DFT results

With PBE0, we obtain for LiMgPO4 (Pnma) an optical dielectric constant of 2.53.
Measurements on Bi4Ge3O12 (I-43d) find an electronic permittivity of 4.33 (at room temperature, by infrared reflectivity, on a single crystal). With BLYP, we obtain for Bi4Ge3O12 (I-43d, No. 220) an optical dielectric constant of 4.41.
When SnSe (Pnma) is measured, the electronic permittivity is 18 (single crystal, along b, 295 K, far-infrared reflectance). With r2SCANh, we obtain for orthorhombic SnSe (Pnma, No. 62) an optical dielectric constant of 12.0.
When MoSe2 (P63/mmc) is measured, the electronic permittivity is 17.1 (2H, in the basal plane, infrared reflectivity). With GGA-PBE, we obtain for 2H-MoSe2 (P6_3/mmc, No. 194) an optical dielectric constant of 11.0.
With GGA-PBE, we obtain for rhombohedral B4C (R-3m, No. 166) an optical dielectric constant of 8.27.
Calculations on monazite NdPO4 with B3LYP yield an optical dielectric constant of 3.13.
Calculations on ZnEr2BaO5 (Pnma, No. 62) with r²SCAN yield an optical dielectric constant of 4.19.
Experimentally, ZnS (F-43m) has an electronic permittivity of 5.2 (sphalerite). Calculations on zinc-blende ZnS (on the r2SCAN+D4 structure) with r²SCAN yield an optical dielectric constant of 5.43.
When V2NaO5 (Pmmn) is measured, the electronic permittivity is 3.9 (single crystal, along c, 300 K, oscillator fit to infrared reflectivity). Calculations on alpha′-V2NaO5 (on the r2SCAN+rVV10 structure) with PBEsol+U (remark: on the structure from r²SCAN+rVV10) yield an optical dielectric constant of 8.60.
Calculations on CuBaB2O5 (C2, No. 5) with GGA-PBEsol yield an optical dielectric constant of 4.16.
With BLYP, we obtain for WNiO4 (P2/c, No. 13) an optical dielectric constant of 7.96.
In the lab, GaAs (F-43m) shows an electronic permittivity of 10.9 (used at 9-11 um). Calculations on zinc-blende GaAs (F-43m) with HSEsol yield an optical dielectric constant of 10.8.